Q: What does PET-MAD-S 1.6 (machine-learned potential) give for monoclinic GaYSc<sub>8</sub>N<sub>10</sub> [P2/m]?
A: The enthalpy of formation is -2.0 eV per atom.

Q: What does PBEsol give for zinc-blende MgSe [F-43m]?
A: The enthalpy of formation is -1.2 eV per atom.
Experimentally, MgSe (Fm-3m) has a formation enthalpy of -293 kJ/mol (powder, tabulated experimental enthalpy).

Q: What does MS2 give for rhombohedral ordered LiTa<sub>0.5</sub>Nb<sub>0.5</sub>O<sub>3</sub> [R3] (remark: doubtful: it includes the strain energy of another functional's geometry)?
A: The enthalpy of formation is -2.6 eV per atom.

Task: estimate the LDA result for monoclinic MoTe<sub>2</sub> (remark: doubtful: it includes the strain energy of another functional's geometry).
Answer: enthalpy of formation -0.3 eV per atom
When it is measured, the formation enthalpy is -84 kJ/mol (powder, 298.15 K, quoted from O'Hare and Hope).

Q: What does LDA give for In2O3 [C2/m] (remark: doubtful: it includes the strain energy of another functional's geometry)?
A: The enthalpy of formation is -1.8 eV per atom.
Experiment gives In2O3 (Ia-3) a formation enthalpy of -1.919 eV/atom (298 K, Kubaschewski thermochemical tables).

Task: estimate the PBE result for cubic PtZrSi [F-43m].
Answer: enthalpy of formation -1.0 eV per atom

Q: What does SevenNet-0 (machine-learned potential) give for Mg8As4Br3Cl [R-3m]?
A: The enthalpy of formation is -0.9 eV per atom.

Task: estimate the PBE+rVV10L result for monoclinic AsP [C2] (remark: doubtful: it includes the strain energy of another functional's geometry).
Answer: enthalpy of formation 0.1 eV per atom